Within optPBE-vdW, RhCo4 (I4/m) is found to have a magnetization M of 1.52 μB/atom.
In4Au5AgSb4 (P-1) (+1.5% (100) biaxial strain) was studied in DFT (r2SCAN), where its lattice parameter a equals 6.802 Å, its b equals 6.974 Å, its unit cell dimension c equals 8.359 Å, its density ρ equals 9.885 g/cm3, its mean nearest-neighbour (NN) spacing equals 2.760 Å and its smallest first-neighbour distance of indium equals 2.789 Å.
Within hybrid DFT (HSE06), SnPbCdMgTe4 (P2/m) (lattice fixed to that of MgZnPbSnTe4) is found to have a computed E_gap of 0.00 eV.
Within PBE0, Sn2Pb3MgS6 (P3m1) (-1.5% (0001) biaxial strain) (remark: doubtful: the step to a band edge, which was taken from another method's bands, may not hold here) is found to have a computed direct gap Eg,dir of 1.031 eV.
Ga4Mg5Au (R-3m) was studied in DFT-PBEsol, where its DOS within ~0.2 eV of EF equals 0.392 states/eV per atom.
Within DSH, ScK2H5 (P4/mmm) is found to have a computed E_gap of 5.74 eV.
HgCd5Se3Te3 (P3m1) was studied in hybrid DFT (HSE06), where its computed direct gap Eg,dir equals 0.675 eV.
C6H9N5Pd (P-1) was studied in DFT (LDA) (remark: doubtful), where its reciprocal of the direction-averaged inverse hole effective mass equals 3.951 m0.
Within DFT-PBEsol, AgTiLaN (Cmcm) (lattice fixed to that of LaZrAgN) is found to have a DOS within ~0.2 eV of EF of 0.823 states/eV per atom.
Al2NP (R3m) (at 4 GPa) was studied in TM, where its atomic volume equals 14.3 Å³/atom.
Within EAM (force field), PtNiCo8 (P3m1) (remark: without LO-TO splitting) is found to have a highest Γ-point phonon frequency of 317 1/cm.
InFeRuTa (F-43m) was studied in DFT-PBEsol, where its DOS within ~0.2 eV of EF equals 0.226 states/eV per atom, its mean carrier speed at the Fermi energy equals 2.228 10⁵ m/s, its Hill-averaged shear modulus GH equals 109.0 GPa, its modulus of elasticity (Hill average) equals 282.8 GPa, its elastic stiffness coefficient c11 equals 362.7 GPa and its elastic stiffness coefficient c12 equals 166.2 GPa.
Cs2U2O7 (C2/m) (+0.75% biaxial strain in the (001) plane) was studied in DFT (r2SCAN), where its lowest optical phonon frequency at Γ (imaginary shown as negative) equals 42.69 1/cm, its orientationally averaged electronic relative permittivity εr,∞ equals 3.703 and its mean long-wavelength refractive index equals 1.924.
Within DFT (r2SCAN), SiSe2 (C222_1) is found to have a reciprocal of the direction-averaged inverse hole effective mass of 2.250 m0.
Ni2CoFe3 (C2/m) (lattice fixed to that of Fe3CoPd2) was studied in DFT-PBEsol, where its longitudinal sound velocity vl (polycrystalline) equals 4.648 km s⁻¹, its polycrystalline transverse sound velocity equals 2.481 km s⁻¹ and its Debye temperature from elastic wave velocities equals 356.1 K.
Within rev-vdW-DF2, W2ReSSe5 (Cm) is found to have an atomic volume of 19.9 Å³/atom.
SrHfTeO6 (P312) was studied in MACE-MPA-0 (machine-learned potential), where its Hill-averaged shear modulus GH equals 43.93 GPa, its modulus of elasticity (Hill average) equals 113.2 GPa, its elastic stiffness coefficient c11 equals 210.8 GPa, its elastic stiffness coefficient c12 equals 100.7 GPa, its elastic stiffness coefficient c13 equals 43.65 GPa and its elastic stiffness coefficient c33 equals 94.83 GPa.
Pt2CoMo (Pmm2) (↑↓↑↓ spin order) was studied in WC, where its DOS within ~0.4 eV of EF equals 1.066 states/eV per atom, its largest single-site spin moment (m_max) equals 1.648 Bohr magnetons and its energy referenced to the solution from a parallel initial spin alignment equals 29.20 meV per Co atom.
In experiments on C5H6N2O5 (P-1), the volume is 9.51 Å³/atom (298 K, diffraction). C5H6N2O5 (P-1) was studied in rVV10, where its atomic volume equals 9.1 Å³/atom.
Within hybrid DFT (HSE06), Pd2Ba2TeSeO12 (C2) (lattice fixed to that of Ca2Pd2TeSeO12) is found to have a computed E_gap of 3.38 eV.
Within GW (G0W0 from PBEsol), an atomically thin sheet of ScGeBiTe4 (biaxial strain ε∥ = +0.5%) (remark: doubtful: the step to a band edge, which was taken from another method's bands, may not hold here) is found to have a computed direct gap Eg,dir of 1.382 eV.
Within PBEsol+DMFT, Fe7InN2 (P4/mmm) is found to have a computed E_gap of 0.00 eV.
Within PET-MAD-S 1.6 (machine-learned potential), Sc3IrRhGe (I4/mmm) (remark: doubtful: it relaxed to a cell whose proportions differ from the given one's by over 8%) is found to have an elastic stiffness coefficient c44 of 52.38 GPa, an isotropic Poisson ratio (VRH) of 0.398, a longitudinal sound velocity vl (polycrystalline) of 4.450 km s⁻¹, a polycrystalline transverse sound velocity of 1.832 km s⁻¹ and a Debye temperature from elastic wave velocities of 238.4 K.
Within DFT (r2SCAN), Cu4IrTa (F-43m) is found to have a bulk elastic modulus of 234 GPa.